## PbSnSe2 (P4/nmm)
GGA-PBE results
volume: 28.8 Å³/atom

## TiWTa4Al18 (Cmmm)
GGA-PBEsol results
volume: 15.4 Å³/atom

## t-ZrO2
GGA-PBEsol results
volume: 11.1 Å³/atom
expt.: volume 11.16 Å³/atom (diffraction)

## GeSb2Te4 (R3m)
LDA results
volume: 29.8 Å³/atom

## WSnO4 (Cmmm)
PET-OMat-S (machine-learned potential) results
remark: doubtful: it relaxed to a cell whose proportions differ from the given one's by over 8%
volume: 12.5 Å³/atom
expt.: WSnO4 (Pnna): volume 13.65 Å³/atom (diffraction)

## geikielite (MgTiO3)
GGA-PBE results
volume: 10.5 Å³/atom
expt.: volume 10.26 Å³/atom (diffraction)

## ordered Ba0.1Sr0.1Ca0.8 (P4/m)
PET-OMAD-S (machine-learned potential) results
volume: 43.2 Å³/atom

## AuIn2 (Fm-3m)
r²SCAN results
volume: 23.7 Å³/atom
expt.: volume 22.91 Å³/atom (diffraction)

## NbMn (Cmmm)
GGA-PBE results
volume: 14.6 Å³/atom

## Ga2NAs (P-4m2)
GGA-PBEsol results
volume: 16.4 Å³/atom

## BaSrTiSnO6 (I-4)
MACE-MPA-0+D3(BJ) (machine-learned potential) results
volume: 13.1 Å³/atom

## SrCaTiMnO6 (Pmmm)
SevenNet-l3i5+D3(BJ) (machine-learned potential) results
volume: 11.4 Å³/atom